* monoclinic indium aluminum gallium nitride In₃Al₂GaN₆ (Cm): PET-OMat-S (machine-learned potential) bulk elastic modulus 146 GPa
* rhombohedral Cs₂O (cesium oxide) (R3̄m), (112̄0)-oriented surface, 6.4 Å thick layer: PBE0@PBE conduction band minimum below the vacuum level 1.12 eV; vs experiment: Cs2O (R-3m): electron affinity = 0.6 eV (n-type)
* orthorhombic Mg₃FeSi₂O₈ (Pmc2₁): PBEsol cell volume per atom 10.5 A^3/atom
* tetragonal NaScHgCd intermetallic (P4mm), neutral Na-on-Cd antisite defect (NaCd), 32-atom simulation cell, with respect to the elemental phases: PBEsol E_form 0.64 eV
* HfGeSi4N8 (I-4): PBE computed maximum gap around the Fermi energy 2.520 eV, computed electronic gap between occupied and empty levels 2.520 eV
* alpha-aluminum sulfide, As incorporated on the S sublattice (AsS) (site 2 of 3), 1 out of 18: HSE06@PBE computed electronic gap between occupied and empty levels 1.485 eV, cell spin magnetic moment 1 μB, maximum local spin moment 0.246 μB
* orthorhombic indium aluminum nitride In₂AlN₃ (Cmc2₁): MACE-MPA-0 (machine-learned potential) formation energy from the elements -0.43 eV per atom
* rhombohedral ordered GaP₀.₅Sb₀.₅ (R3m), (112̄0)-oriented surface, 4.1 Å thick layer: PBE mean nearest-neighbour distance 2.405 Å, film thickness (nucleus to nucleus) 2.999 Å, separation of the closest pair of atoms 2.319 Å
* YAl2N3 (Cmc21), (110) surface, 15.0 Å film: PBEsol surface energy 1.73 J m-2
* monoclinic cobalt nickel silicide CoNi₂Si₆ (C2/m), neutral Co monovacancy (VCo), 36-atom simulation cell, with respect to the elemental phases: PBEsol E_form 3.40 eV
* monoclinic tantalum niobium oxide TaNbO₅ (P2₁/m), neutral O monovacancy (VO) (site 3 of 4), calculated in a cell of 28 atoms: PBE computed maximum gap around the Fermi energy 1.451 eV, computed electronic gap between occupied and empty levels 0.228 eV
* orthorhombic ordered AlP₀.₇₅As₀.₂₅ (Amm2), neutral P monovacancy (VP) (site 2 of 2), 32-atom simulation cell, with respect to the elemental phases: r2SCAN E_form 4.64 eV
* hexagonal sodium molybdenum selenide NaMo₃Se₃ (P6₃/m), K incorporated on the Na sublattice (KNa), 1 out of 4: PET-MAD-S 1.6 (machine-learned potential) energy of substitution -0.48 eV
* monoclinic Cd₂V₂O₇ (cadmium pyrovanadate) (C2/m), (110)-oriented surface, 11.1 Å thick layer: PBE conduction band minimum below the vacuum level 4.59 eV
* SnGe3SSe3 (Pm), neutral Se vacancy (next to 1 Ge and 2 Sn), 32-atom cell, from the pure elements: PBE (remark: doubtful: it includes the strain energy of another functional's geometry) E_form 1.99 eV
* monoclinic silver copper tin selenide AgCuSnSe₃ (Cm), (010)-oriented surface, 4.1 Å thick layer: PBE (remark: doubtful: it includes the strain energy of another functional's geometry) surface energy 0.21 J m-2
* AlBN₂, two-dimensional (2D) nanosheet: HSE06 computed energy gap 4.50 eV
* MgCd2ZnS4 (Cm): PBEsol cell volume per atom 22.8 A^3/atom
* Ge₂RhVTe₆, two-dimensional (2D) nanosheet: PBE electron work function 4.87 eV
* monoclinic Mn₂Fe₂Co intermetallic (Cm), (010)-oriented surface, 3.6 Å thick layer: PBEsol (remark: doubtful) electron work function 4.18 eV
* trigonal BeGeAs₂ (P3m1), neutral Be monovacancy (VBe), calculated in a cell of 36 atoms: PBEsol mean outward relaxation of the nearest neighbours around the defect -0.076 Å, maximum displacement of a host atom from its unrelaxed position 0.257 Å
* TaNbC2 (P4/mmm): revPBE bulk elastic modulus 307 GPa
* trigonal ordered Sc₀.₂₅In₀.₂₅Al₀.₅N (P3m1), (112̄0)-oriented surface, 8.3 Å thick layer: PBEsol valence band maximum below the vacuum level 4.82 eV
* MnP-type zirconium monotelluride, (001)-oriented surface, 14.1 Å thick layer: PET-OMat-S (machine-learned potential) surface energy 0.88 J m-2
* hexagonal cesium magnesium chloride, (112̄0)-oriented surface, 11.2 Å thick layer: PBE computed lowest direct band-gap energy E_dir 4.582 eV; vs experiment: bulk CsMgCl3 (P63/mmc): band gap = 8.5 eV
* trigonal gallium aluminum arsenide GaAl₂As₃ (P3m1), (112̄0)-oriented surface, 8.0 Å thick layer: PBEsol conduction band minimum below the vacuum level 4.26 eV
* monoclinic ordered Ge₀.₅Sn₀.₅O₂ (P2₁/c), (001)-oriented surface, 7.7 Å thick layer: PBE mean nearest-neighbour distance 1.866 Å, film thickness (nucleus to nucleus) 7.118 Å, separation of the closest pair of atoms 1.766 Å
* rock-salt zinc oxide: PBE0@PBE computed maximum gap around the Fermi energy 3.195 eV, computed electronic gap between occupied and empty levels 3.195 eV; vs experiment: ZnO (P63mc): band gap = 3.2 eV (bulk)
* rhombohedral strontium silver copper silicide SrAgCuSi (R3m), (112̄0)-oriented surface, 6.3 Å thick layer: PET-MAD-S 1.6 (machine-learned potential) surface energy 0.92 J m-2
* monoclinic SrGa₂Al₂ intermetallic (C2/m), (010)-oriented surface, 4.4 Å thick layer: PBEsol electron work function 3.84 eV
* fluorite ceria: HSEsol computed lowest direct band-gap energy E_dir 3.589 eV; vs experiment: smallest direct gap = 3.27 eV (cubic fluorite, powder, UV-vis absorption)
* KLaHf2O6 (I-42m), neutral O vacancy (4-fold site), 40-atom cell, from the pure elements: r2SCAN E_form 6.88 eV